Calculations on Ta$_2$TiVC$_4$ (space group C2/m, monoclinic) (-2.4% uniaxial strain along [010]) with PET-OMAD-S (machine-learned potential) yield an energy relative to the unstrained cell of 7.645 meV/atom and a uniaxial stress, positive in tension of -10.11 GPa. Calculations on PdAu (space group R$\bar{3}$m, rhombohedral) (+1.2% biaxial strain in the (10-10) plane) with EAM (force field) yield an energy relative to the unstrained cell of 2.389 meV/atom and a mean in-plane stress, positive in tension of 1.982 GPa. Calculations on monoclinic HfO2 (space group P21/c) (+1.5% uniaxial strain along [010]) with GGA-PBE yield a lattice constant a of 5.110 Å, a lattice constant b of 5.267 Å, a lattice constant c of 5.292 Å, a density of 9.952 g/cm³, a mean distance to the nearest neighbour of 2.090 Å and a shortest distance from O to its first shell of neighbours of 2.056 Å. When HfO2 (P21/c) is measured, a = 5.117, b = 5.175, c = 5.291 Å (on the paper's own axes). When unstrained HfO2 (monoclinic, baddeleyite type, P21/c) is measured, the density is 10.108 g/cm³ (298 K, X-ray density). Calculations on NbWMo$_2$Se$_8$ (space group Imm2, orthorhombic) with PBE+D3(BJ) yield a lattice constant a of 3.318 Å, a lattice constant b of 25.23 Å, a lattice constant c of 5.745 Å, a density of 7.598 g/cm³, a mean distance to the nearest neighbour of 2.538 Å and a shortest distance from Se to its first shell of neighbours of 2.532 Å.